Formula; Symmetry; Case; Functional; Remark; Result; experiment
RuAl2; P-3m1; -; PET-OMat-S (machine-learned potential); -; V/N 15.1 Å³ per atom; -
Co2Pd2Ag5Sn3; P3m1; -; MACE-MPA-0 (machine-learned potential); -; "stiffness matrix element C44 14.93 GPa; maximum phonon frequency at Γ (simulation cell) 192.6 cm⁻¹"; -
zincblende CdO; -; -; GGA-PBEsol; -; V/N 16.1 Å³ per atom; CdO (Fm-3m): volume 12.94 Å³/atom (diffraction)
Re2N; P63/mmc; neutral B in an interstitial position, 24 atoms per supercell; GGA-PBEsol; -; DOS within ~0.4 eV of EF 0.393 states/eV per atom; -
CuGaSTe; R3m; (11-20) surface, 6.0 Å film; HSE06 hybrid DFT; -; ionization potential 5.56 eV; -
MnFe2(0001) surface; P-3m1; t_film = 4.8 Å; GGA-PBEsol; -; "DOS within ~0.2 eV of EF 1.044 states/eV per atom; spin polarization around the Fermi energy -12.75 %; maximum site-projected spin moment 2.679 μ_B"; -
ordered W0.5Mo0.5Si2; -; (100)-oriented film, ~9 Å slab cut parallel to {110} of the tetragonal parent structure, with Nb occupying the outermost Mo sites; r2SCAN meta-GGA; -; theoretical band gap 0.00 eV; -
wolframite-type MnMoO4; P2/c; In substituting for Mn, 1 in 4; GGA-PBEsol; not the ground state; "total spin magnetic moment of the cell 14 μ_B; maximum site-projected spin moment 3.755 μ_B"; -
AuAg(11-20) surface; R-3m; t_film = 8.6 Å; EAM (force field); -; surface formation energy 1.13 J m⁻²; -
NaSc3HgSb2As2; Cmm2; -; GGA-PBE; -; "mass per unit volume 4.551 g cm⁻³; average nearest-neighbor distance 2.752 angstrom; lattice parameter along the a axis 9.027 angstrom; b-axis length 9.375 angstrom; c 6.483 angstrom; average distance from Sb to its 5 nearest neighbors 2.906 angstrom"; -
AuCo2Sn; P-6m2; -; GGA-PBE; -; "DOS within ~0.4 eV of EF 1.080 states/eV per atom; spin polarization around the Fermi energy -56.83 %; maximum site-projected spin moment 1.193 μ_B"; -
Y2AlGaO6; R3; -; MACE-MPA-0 (machine-learned potential); -; V/N 11.0 Å³ per atom; -
NbWS4; P-6m2; neutral W vacancy, 24-atom cell; GFN1-xTB (tight binding); -; DOS within ~0.4 eV of EF 0.710 states/eV per atom; -
Ta3HfMn2Sb2; Pm; -; GGA-PBE; -; V/N 17.6 Å³ per atom; -
ordered Sn0.5Ge0.5O2; Cmmm; -; HSE06 hybrid DFT; -; theoretical band gap 2.80 eV; -
Pb3SSeTe; P3m1; -; GGA-PBE; -; electron effective mass 0.12 m_e; -